DFT results

According to DFT-PBE, ordered Hf₀.₄Zr₀.₆O₂ [R3̄m] has an energy of formation of -3.42 eV per atom. According to DFT-PBE, ErTiFe11 [Imm2] has an energy of formation of -0.09 eV per atom. At the DFT-PBE level, alpha-AlNaO₂ (-0.5% uniaxial strain along [1-100]) shows a volume of 9.7 Å³ per atom. According to PET-MAD-S 1.6 (machine-learned potential), Ge2Sb2Se5 [Cm] has a volume of 27.0 Å³ per atom. At the EAM (force field) level, dhcp Pd [P6₃/mmc] shows a volume of 14.7 Å³ per atom. When Pd (Fm-3m) is measured, the volume is 14.71 Å³/atom (diffraction). According to PET-OMat-S (machine-learned potential), Fe2PtNi9 [Cmmm] (+1.6% uniaxial strain along [100]) has an energy relative to the unstrained cell of 2.048 meV/atom and a uniaxial stress, positive in tension of 3.484 GPa. At the r²SCAN+rVV10 level, CrAgS₂ [R3m] (+1% uniaxial strain along [0001]) shows a net moment of 0.75 μB per atom. At the DFT-PBE level, Fe₄HoC₄ [P4₂/nmc] shows a volume of 9.0 Å³ per atom.